DFT results

monoclinic Ge<sub>2</sub>Sb<sub>2</sub>Te<sub>5</sub> in Cm, (0 1 0)-oriented surface, slab thickness = 6.1 Å | HSE06 | calculated band-gap energy 1.0 eV [observed: Ge2Sb2Te5 (hexagonal): optical gap 0.5 eV (degenerate p-type, Burstein-Moss shifted)]
PbO, two-dimensional (2D) nanosheet | HSE06@PBE | calculated band-gap energy 3.5 eV
orthorhombic RuB<sub>2</sub> in Pmmn, Va<sub>B</sub><sup>×</sup> center, 24-atom simulation cell, B-rich chemical potentials | revTPSS (remark: doubtful: it includes the strain energy of another functional's geometry) | E<sub>f</sub> 1.4 eV
monoclinic ordered Zr<sub>0.5</sub>Ti<sub>0.5</sub>Si<sub>2</sub> in C2/m | PBEsol | formation energy from the elements -0.7 eV/atom
triclinic In<sub>2</sub>Ga<sub>3</sub>AlP<sub>6</sub> in P1, Va<sub>Ga</sub><sup>×</sup> center (site 3 of 3), 24-atom supercell, referenced to the pure elements | PBE (remark: doubtful) | E<sub>f</sub> 4.1 eV
monoclinic TaNbO<sub>5</sub> in Pm, Va<sub>O</sub><sup>×</sup> center (site 1 of 5), 28-atom supercell | PBE (remark: doubtful: the moment doesn't fit the electron count, so bands are partly filled on this k-mesh) | total magnetization of the cell 1.257 μB | maximum atom-resolved spin moment 0.419 μB
orthorhombic HfO<sub>2</sub> in P2<sub>1</sub>2<sub>1</sub>2, (0 1 0)-oriented surface, slab thickness = 5.1 Å | PET-MAD-S 1.6 (machine-learned potential) | surface energy 2.8 J/m²
rhombohedral ordered In<sub>0.5</sub>Ga<sub>0.5</sub>Se in R3m | HSE06@PBE | calculated band-gap energy 0.9 eV
MnSb, (11-20) film, about 8 Å thick, with Ni for the outermost Mn | PBE | density of states N(E) averaged over approximately E<sub>F</sub> ± 0.2 eV 0.766 states/eV per atom | near-E<sub>F</sub> spin polarization -4.93 % | maximum atom-resolved spin moment 2.545 μB
trigonal InBP<sub>2</sub> in P3m1 | SevenNet-0 (machine-learned potential) | average volume per atom 18 Å³/atom
rock-salt HfC in Fm-3m | PBE | density of states N(E) averaged over approximately E<sub>F</sub> ± 0.4 eV 0.134 states/eV per atom | G<sub>VRH</sub> 185.0 GPa | E<sub>Hill</sub> 441.6 GPa | elastic stiffness c11 512.4 GPa | elastic stiffness c12 103.8 GPa | elastic stiffness c44 173.2 GPa [observed: shear modulus 179 GPa (rock salt), Young's modulus 461 GPa (room-temperature experiment of Brown et al. 1966), C11 500 GPa (B1 NaCl, 298 K), C12 114 GPa (B1 NaCl, 298 K), C44 180 GPa]
SnPtS4 in P2/m, sheet, 2 layers | PBE+D3(BJ) | mean nearest-neighbour (NN) spacing 2.427 Å | thickness t measured between outermost atomic centres 8.173 Å | average spacing between adjacent layers 5.354 Å
Heusler Co<sub>2</sub>MnGa in Fm-3m | PBEsol | density of states N(E) averaged over approximately E<sub>F</sub> ± 0.2 eV 0.543 states/eV per atom | ⟨v<sub>F</sub>⟩ 1.920 10⁵ m/s | near-E<sub>F</sub> spin polarization 76.17 % | maximum atom-resolved spin moment 2.659 μB [observed: ordered moment 3 μB (L21, for Mn)]
Hf2ZrC2N in P2/m | PBEsol | density of states N(E) averaged over approximately E<sub>F</sub> ± 0.4 eV 0.191 states/eV per atom | ΔE<sub>mix</sub> vs. P2/m Hf<sub>2</sub>ZrN<sub>3</sub> and P2/m Hf<sub>2</sub>ZrC<sub>3</sub> -52.92 meV per atom
rhombohedral In<sub>2</sub>CTe in R3m, Va<sub>In</sub><sup>×</sup> center (3-fold site), 28-atom supercell | PBE+D3 | total magnetization of the cell 2.986 μB | maximum atom-resolved spin moment 0.703 μB
wurtzite GaP in P63mc, (10-10) surface, 6.7 Å film | WC | calculated E<sub>g</sub>^dir 1.569 eV [observed: GaP (P63mc): band gap 2.19 eV (nanostructure, film, 10 K, photoluminescence excitation)]
hcp Re in P6<sub>3</sub>/mmc, (11-20)-oriented surface, slab thickness = 11.0 Å | PBEsol | surface energy 3.5 J/m²
rhombohedral Ge<sub>5</sub>Si<sub>7</sub> in R3, P<sub>Ge</sub> center (site 5 of 5), on 1 of 10 sublattice sites | PET-OMat-S (machine-learned potential) | substitution energy E<sub>sub</sub> 0.1 eV
face-centered cubic Cu, (1 1 0)-oriented surface, slab thickness = 6.2 Å | PBEsol | density of states N(E) averaged over approximately E<sub>F</sub> ± 0.2 eV 0.271 states/eV per atom
monoclinic Cr<sub>5</sub>Te<sub>8</sub> in C2/m, Ti<sub>Cr</sub> center (7-fold site), on 1 of 10 sublattice sites | PET-OMat-S (machine-learned potential) | substitution energy E<sub>sub</sub> -1.3 eV
monoclinic ordered Ge<sub>0.375</sub>Si<sub>0.625</sub> in Cm, Va<sub>Si</sub><sup>×</sup> center (site 5 of 5), 32-atom simulation cell, Ge-rich chemical potentials | MACE-MPA-0 (machine-learned potential) | E<sub>f</sub> 2.4 eV
CdHgIn2Al2O8 in Pm | HSE06@PBE | calculated band-gap energy 1.9 eV
tetragonal YSc<sub>2</sub>InN<sub>4</sub> in I-4m2 | PBEsol | K<sub>0</sub> 189 GPa
HfNbO4(010) slab in Pmmn, 3.6 Å thick layer | LDA (remark: doubtful: it includes the strain energy of another functional's geometry) | surface energy 1.2 J/m²